Calculated properties

According to DFT-r2SCAN, InGa2AlO6 (space group P21/m) has a formation energy of -2.30 eV/atom. According to DFT-r2SCAN, Hf₄Ru₇As₆ (space group Im3̄m, No. 229) has a formation energy of -0.71 eV/atom. According to DFT-r2SCAN, La₄ZrN₅ (space group C2/m, No. 12) has a formation energy of -1.60 eV/atom. At the DFT-r2SCAN level, Ni₈Pd (space group I4/mmm, No. 139) shows a formation energy of 0.02 eV/atom. According to DFT-r2SCAN, La₂Ir (space group P4₂/mnm, No. 136) has a formation energy of -0.68 eV/atom. According to DFT-r2SCAN, ordered Hf₀.₅Zr₀.₅N (space group I4₁/amd, No. 141) has a formation energy of -1.91 eV/atom. According to r²SCAN+U, LiGdMg2Mo6O16 (space group P3m1) has a formation energy of -2.31 eV/atom. At the DFT-r2SCAN level, Heusler Co₂FeGa shows a formation energy of -0.25 eV/atom. Experiment gives it a formation enthalpy of -103.2 kJ/mol, or -0.2674 eV/atom (powder, 298 K, high-temperature direct synthesis calorimetry). According to DFT-HSE06, BeAlAsTe (space group Pca2₁, No. 29) has a formation energy of -0.54 eV/atom. At the r²SCAN+rVV10 level, orthorhombic SrSnO3 (space group Pnma) shows a formation energy of -2.56 eV/atom. At the DFT-r2SCAN level, CaPd2As2 (space group I4/mmm) shows a formation energy of -0.80 eV/atom. At the DFT-r2SCAN level, Fe₂Pd₆B (space group Fm3̄m, No. 225) shows a formation energy of -0.17 eV/atom. At the r²SCAN+U level, K₂NiTeO₆ (space group P3̄m1, No. 164) shows a formation energy of -1.32 eV/atom. According to DFT-r2SCAN, KSr₂Y₂ZrSb₂S₂Cl (space group P4/nmm, No. 129) has a formation energy of -1.77 eV/atom. According to r²SCAN+rVV10, Po₄O₄(SeO₃)(TeO₃)₃ (space group P1, No. 1) has a formation energy of -1.08 eV/atom. According to DFT-r2SCAN, Gd₁₆Si₇O₃₆(AsO₄) (space group P1, No. 1) has a formation energy of -3.47 eV/atom. At the DFT-r2SCAN level, VMoC₂ (space group P6₃/mmc, No. 194) shows a formation energy of -0.29 eV/atom. According to SCAN, Hf12O23 (space group P1) has a formation energy of -3.65 eV/atom. According to DFT-r2SCAN, ordered YGa₀.₅Al₀.₅O₃ (space group P2₁/c, No. 14) has a formation energy of -3.31 eV/atom. At the DFT-r2SCAN level, MgRuRhIrGeSi (space group Pnma, No. 62) shows a formation energy of -0.52 eV/atom. According to r²SCAN+D4, metaarsenic acid (space group P1̄, No. 2) has a formation energy of -1.18 eV/atom. At the DFT-r2SCAN level, BaIr₂C (space group P4/mmm, No. 123) shows a formation energy of -0.13 eV/atom. At the DFT-r2SCAN level, MgAgAs-type ErPdSb shows a formation energy of -1.25 eV/atom. At the r²SCAN+U level, CoVO₄ (space group C2/m, No. 12) shows a formation energy of -1.79 eV/atom.